When NbPd6Ga in P4/mmm is calculated with DFT (PBEsol), the density of states within about 0.2 eV of the Fermi level is 0.206 states/eV per atom, the shear modulus (Hill average) is 89.85 GPa, the Young's modulus (Hill average) is 235.1 GPa, the elastic constant C11 is 297.7 GPa, the elastic constant C12 is 160.9 GPa and the elastic constant C13 is 160.0 GPa.
When W3NbC2N2 in Pmm2 is calculated with r2SCAN meta-GGA, the formation energy is -0.4 eV/atom.
We ran DFT (PBEsol) on SrAlGaS4 in I222 and found that its mean electronic relative permittivity is 5.186 and its long-wavelength refractive index (mean over directions) is 2.277.
When HfNb2 in Cmcm (on the lattice of TiNb2) is calculated with DFT-LDA, the calculated band gap is 0.0 eV.
We ran HSE06 hybrid DFT on PbHgSTe in Pmm2 and found that its electron effective mass is 0.41 m_e.
We ran r2SCAN meta-GGA on SrCu2Ge in R-3m and found that its resistivity from phonons at 300 K (in the basal plane) is 16.91 μΩ cm, its resistivity from phonons at 300 K (along c) is 54.71 μΩ cm, its electron-phonon coupling constant λ is 0.480 and its electrons' mean free path at 300 K is 7.884 nm.
In experiments on unstrained LaScO3 (Pnma), the volume is 13.31 Å³/atom (diffraction). When orthorhombic LaScO3 in Pnma (-1.2% uniaxial strain along [010]) is calculated with PET-MAD-S 1.6 (machine-learned potential), the volume is 13 Å³/atom.
We ran HSE06 hybrid DFT on La2YO3 in P-3m1 (+2.4% biaxial strain in the (0001) plane, other dimensions held) (remark: without LO-TO splitting) and found that its highest zone-center phonon is 362 cm-1.
We ran r2SCAN+D3(BJ) on BiSb3Te6 in Cm and found that its volume is 34 Å³/atom.
When ordered Mg0.4Cd0.6S in R3m (-0.75% biaxial strain in the (0001) plane) is calculated with MS1, the volume is 24 Å³/atom.
When GaAlB2N4 in Amm2 (-1.6% biaxial strain in the (001) plane) is calculated with PET-OMAD-S (machine-learned potential), the energy relative to the unstrained cell is 6.352 meV/atom and the mean in-plane stress, positive in tension is -7.995 GPa.
When MgCdZn2 in I4/mmm (on the lattice of MgAuZn2) is calculated with HSE06 hybrid DFT (remark: without LO-TO splitting), the highest zone-center phonon is 266 cm-1.
When K2MgGeTe4 in I-42m is calculated with B3PW91, the calculated band gap is 1.9 eV.
When PtCd2 in Fm-3m is calculated with LDA+SOC, the calculated band gap is 0.0 eV.
When BaScSiF in P4/nmm (-1.5% biaxial strain in the (100) plane) is calculated with GW (G₀W₀@r2SCAN), the calculated smallest direct gap is 1.732 eV.
When gallium(III) phosphate in I-4 is calculated with DFT (PBEsol) (remark: without LO-TO splitting), the highest zone-center phonon is 1034 cm-1.